Simulation summary

Compound & Space group & System & Method & Atomic volume [Å³ per atom] & expt. \\
\hline
Sr2MgOsO6 & Fm-3m & - & GGA-PBEsol & 12.2 & - \\
RhCu$_{3}$ & Cmmm & - & PET-OMAD-S (machine-learned potential) & 12.0 & - \\
Li$_{2}$MnV$_{3}$O$_{8}$ & R3m & - & SevenNet-0 (machine-learned potential) & 10.9 & - \\
Hf3ZrS8 & C2/m & +1.6% uniaxial strain along [001] & PET-OMat-S+D3(BJ) (machine-learned potential) & 21.8 & - \\
CdHgO2 & P4/mmm & - & PET-OMat-S (machine-learned potential) & 14.4 & CdHgO2 (C2/m): volume = 15.04 Å³/atom (diffraction) \\
HfGeSi2O8 & P2 & - & GGA-PBEsol & 10.3 & - \\
CuPt$_{7}$ & Fm-3m & +1% uniaxial strain along [110] & GFN1-xTB (tight binding) & 16.8 & unstrained CuPt7 (Fm-3m): volume = 14.77 Å³/atom (diffraction) \\
InBP$_{2}$ & R3m & +2% biaxial strain in the (0001) plane & PBE+D3 & 18.7 & - \\
ScCa$_{2}$BiO$_{6}$ & P4/mmm & - & DFT-LDA & 13.4 & - \\
ordered SnS$_{0.5}$Se$_{0.5}$ & P4/mmm & - & r2SCAN meta-GGA & 25.8 & - \\
ZrN & P63/mmc & -1% biaxial strain in the (11-20) plane & SCAN & 11.9 & unstrained ZrN (Fm-3m): volume = 11.99 Å³/atom (diffraction) \\
Mo & P6$_{3}$/mmc & at 6 GPa & r2SCAN meta-GGA & 15.6 & Mo (Im-3m) at ambient pressure: volume = 15.58 Å³/atom (diffraction) \\
TaVN$_{2}$ & P-6m2 & - & r2SCAN meta-GGA & 9.8 & - \\
B20 CrSi & - & +1% biaxial strain in the (001) plane & PET-OMAD-S (machine-learned potential) & 11.9 & unstrained CrSi (P213): volume = 12.33 Å³/atom (diffraction) \\
GeSi$_{4}$C$_{4}$Sn & R3m & - & revPBE+D3(BJ) & 12.8 & - \\
Al$_{3}$P$_{2}$As & I-4m2 & - & GGA-PBE & 21.8 & - \\